First-principles data

formula & symmetry & system & functional & remark & result & measured \\
\hline
B2PAs & P-4m2 & at 8 GPa & DFT-LDA & without LO-TO splitting & highest optical phonon frequency at Γ 806 cm⁻¹ & - \\
Ca2N2F & C2/c & -2% biaxial strain in the (001) plane & HSE06 hybrid DFT & - & density of states N(E) averaged over approximately E$_{F}$ ± 0.2 eV 0.151 states/eV per atom; energy difference ΔE with respect to the unstrained lattice 4.730 meV per atom; avg. in-plane stress (+ = tension) -2.552 GPa & - \\
Mo$_{4}$Ta & #166 & - & DFT (PBEsol) & - & mean atomic volume 16 Å^3/atom & - \\
Bi$_{4}$GeTe$_{7}$ & #164 & under biaxial strain of -1% in the (0001) plane & HSE06 hybrid DFT & - & theoretical band gap 1.0 eV & unstrained Bi4GeTe7 (P-3m1): band gap 0.21 eV (electrical resistivity) \\
AgFeNi & #107 & cell parameters taken from FeRhNi & BLYP & - & density of states N(E) averaged over approximately E$_{F}$ ± 0.2 eV 0.866 states/eV per atom; average v$_{F}$ 3.270 10⁵ m/s; spin polarisation of the electronic states near the Fermi level -66.63 %; maximum site-projected spin moment 2.539 Bohr magnetons & - \\
Al$_{4}$Ba$_{2}$Eu$_{2}$Ga$_{3}$In & #107 & - & r2SCAN meta-GGA & - & c$_{13}$ 23.02 GPa; c$_{33}$ 39.29 GPa; c$_{44}$ 22.03 GPa; maximum site-projected spin moment 6.942 Bohr magnetons; Poisson's ratio (Hill) 0.212; longitudinal wave velocity of the polycrystalline aggregate 3.526 km s⁻¹ & - \\
As$_{2}$AuBa & #63 & - & optB88-vdW & - & formation energy per atom -0.7 eV/atom & - \\
AuAlO2 & Pna21 & - & HSE06 hybrid DFT & - & formation energy per atom -1.7 eV/atom & - \\
O$_{2}$Ti$_{3}$VZr$_{2}$ & #44 & -3.6% [010] uniaxial strain, lateral dimensions fixed & HSE12s & - & theoretical band gap 0.0 eV & - \\
AuSbSr$_{2}$ & #225 & - & r2SCAN+D3(BJ) & doubtful: it includes the strain energy of another functional's geometry & formation energy per atom -1.1 eV/atom & - \\
BCl3 & P63/m & - & PBEsol+D3 & - & mean atomic volume 24 Å^3/atom & volume 26.21 Å³/atom (diffraction) \\
Al$_{2}$InP$_{3}$ & #9 & - & r2SCAN+D3(BJ)-ATM & doubtful: it includes the strain energy of another functional's geometry & formation energy per atom -0.6 eV/atom & - \\
ScGaAl2N4 & Cmmm & +1% biaxial strain in the (100) plane & r2SCAN meta-GGA & - & maximum distance from Al to its first-shell neighbors 2.128 Å; strain component in the direction normal to (100) -0.419 % & - \\
Al$_{4}$PtSn & #123 & - & DFT (PBEsol) & - & formation energy per atom -0.4 eV/atom & - \\
Hf$_{2}$S$_{4}$Se$_{2}$Sn & #164 & - & r2SCAN+D3(BJ)-ATM & - & formation energy per atom -1.4 eV/atom & - \\
Li2Au2SnPbO4 & C2 & - & HSE06 hybrid DFT & - & formation energy per atom -1.0 eV/atom & - \\